DFT results

Calculations on a sheet of TiSnSe4 (Pmn21) (1 layer) with r²SCAN yield an electron work function of 5.9 eV. Calculations on 3R-NbSe₂ with PBE+D3(BJ) yield a heat of formation of -0.9 eV/atom. With HSE06@PBE, we obtain for a (101̄0)-oriented slab of ZnSe (about 14 Å thick, with S for the outermost Se) an electron affinity of 3.7 eV. With PBEsol, we obtain for a neutral H vacancy (4-fold site) in cotunnite-type CaH2 (Pnma) (24-atom cell) (remark: doubtful) a computed widest gap in the density of states around EF of 1.978 eV and a computed E_LUMO − E_HOMO of 0.674 eV. With PBEsol, we obtain for the (101̄0) surface of VZrN₂ (R3̄m, no. 166) (4.5 Å film) a surface energy σ of 2.5 J/m². Calculations on SnCaSr₅GeO₂ (Amm2, no. 38) with r²SCAN (remark: doubtful: it includes the strain energy of another functional's geometry) yield a heat of formation of -1.7 eV/atom. With PBE, we obtain for the (100) surface of SnP (I4mm) (11.5 Å film) (remark: doubtful: it includes the strain energy of another functional's geometry) a surface energy σ of 0.5 J/m². With MACE-MPA-0 (machine-learned potential), we obtain for Tl₉ScY₂ (P3̄m1, no. 164) a bulk modulus B0 of 49 GPa. With PET-MAD-S 1.6 (machine-learned potential), we obtain for the (001) surface of orthorhombic SnCdO₃ (11.1 Å film) a surface energy σ of 1.4 J/m². Calculations on a two-dimensional (2D) nanosheet of ordered Sn₀.₇₅Ge₀.₂₅Se with revTPSS (remark: doubtful) yield an electron affinity of 3.4 eV. With PBE, we obtain for the (001) surface of Al₄Cu (I4/m, no. 87) (3.9 Å film) a DOS near EF (about ±0.2 eV) of 0.818 states/eV per atom. With r²SCAN, we obtain for a Ta substitutional on Zr (Ta_Zr) in Al₃Zr (C2/m, no. 12) (1 in 8) a ΔE_sub of 1.0 eV. With PBE, we obtain for the neutral N vacancy (V_N) (site 3 of 4) in AlTi₂N₃ (P1̄, no. 2) (36-atom cell) a DOS near EF (about ±0.4 eV) of 0.284 states/eV per atom. With r²SCAN, we obtain for a sheet of SnPtS2Se2 (Pm) (2 layers) a computed lowest direct band-gap energy E_dir of 1.348 eV. With r²SCAN, we obtain for AuPd₃Sr₂Ge₄ (C222, no. 21) a computed energy band gap of 0.0 eV. With SevenNet-l3i5+D3(BJ) (machine-learned potential), we obtain for a P substitutional on Te (P_Te) in Ga₃InTeSe₃ (P3m1, no. 156) (under -0.75% of biaxial strain in the (0001) plane (on the ordered crystal's own axes), 1 in 4) a ΔE_sub of 0.4 eV. Measurements on SnSe (Pnma) find a band gap of 0.9 eV (orthorhombic GeS type). Calculations on alpha-SnSe with LDA (VWN) yield a computed energy band gap of 0.5 eV. With LDA, we obtain for a (110) film of InP (about 12 Å thick, with N for the outermost P) an electron affinity of 4.8 eV. With LDA, we obtain for a Bi substitutional on Ge (Bi_Ge) in half-Heusler PtTiGe (F4̄3m, no. 216) (1 in 8) (remark: doubtful) a total spin magnetic moment of the cell of 0.002 μB and a maximum spin magnetic moment on a single atom of 0.000 μB. Calculations on GaInPAs (Pmn2₁, no. 31) with GFN1-xTB (tight binding) yield a G_VRH of 27.74 GPa and an aggregate Young's modulus Y (VRH) of 72.77 GPa. Calculations on Pb2CdHg3Se2Te4 (Cm) with r²SCAN yield an average distance between Cd and its 4 nearest neighbours of 2.832 angstrom and an average distance between Hg and its 4 nearest neighbours of 2.886 angstrom. Calculations on a two-dimensional (2D) nanosheet of GeSb₂S₂Te₂ (R3m, no. 160) (2 layers) with rev-vdW-DF2 (remark: doubtful) yield an electron affinity of 6.2 eV. Calculations on Cu2InGaO4 (C2/m) with PBEsol yield a computed widest gap in the density of states around EF of 0.491 eV and a computed E_LUMO − E_HOMO of 0.491 eV. With LDA, we obtain for FeMgF₄ (Cmmm, no. 65) a maximum spin magnetic moment on a single atom of 3.402 μB.